Calculated properties

1. Ga2AlN3 (P6_3mc): DFT (PBE) calculated smallest direct gap 2.566 eV; vs expt.: Ga2AlN3 (alloy, P63mc): band gap 4.09 eV (film, photoluminescence peak)
2. KInP2S7 (C2), under biaxial strain of -2.25% in the (001) plane: r2SCAN meta-GGA calculated band gap 2.4 eV
3. TiPtSTe3, nanosheet: DFT (PBEsol) density of states within about 0.2 eV of the Fermi level 0.259 states/eV per atom
4. Ge2SSe (P2_1/m), +1.5% strain applied along the [010] axis: rev-vdW-DF2 longest distance from Se to its first shell of neighbours 2.601 Å, mean transverse strain -0.649 %
5. CsKBrI (P4mm), under biaxial strain of +2% in the (100) plane: PET-OMAD-S (machine-learned potential) energy relative to the unstrained cell 1.256 meV/atom, mean in-plane stress, positive in tension 0.223 GPa
6. Mg2LiGe (F-43m): r2SCAN meta-GGA energy of formation -0.1 eV/atom
7. ZnSiN2 (zinc silicon nitride) (P2_1/c), under biaxial strain of -1% in the (001) plane: DFT-LDA volume 10 Å³/atom
8. B6Sb (R-3m): DFT (PBE) mean electron mass 0.22 m_e
9. brookite TiO2 (Pbca), -3% biaxial strain in the (001) plane: GFN1-xTB (tight binding) energy relative to the unstrained cell 15.49 meV/atom, mean in-plane stress, positive in tension -8.892 GPa
10. rock-salt rubidium hydride (Fm-3m), under biaxial strain of +1.5% in the (001) plane: HSE06@PBE calculated smallest direct gap 3.829 eV; vs expt.: unstrained RbH (Fm-3m): optical gap 4.91 eV (at an unstated temperature, by optical transmission)
11. InGaSSe (P-6m2), under biaxial strain of +1.5% in the (0001) plane: PBE+D3(BJ) volume 26 Å³/atom
12. In6BAs7 (R3m): DFT (PBE) energy of formation 0.0 eV/atom
13. NiVTe4 (P2_1/m), +2.4% strain applied along the [010] axis: DFT (PBEsol) volume 24 Å³/atom
14. Co5Ni (P2/m), under biaxial strain of -0.75% in the (001) plane: CHGNet 0.3.0 (machine-learned potential) volume 11 Å³/atom
15. Sb2V2O7 (Imma): PBE+U volume 12 Å³/atom
16. MgCd3Se2Te2 (P3m1): AM05 mean electron mass 0.10 m_e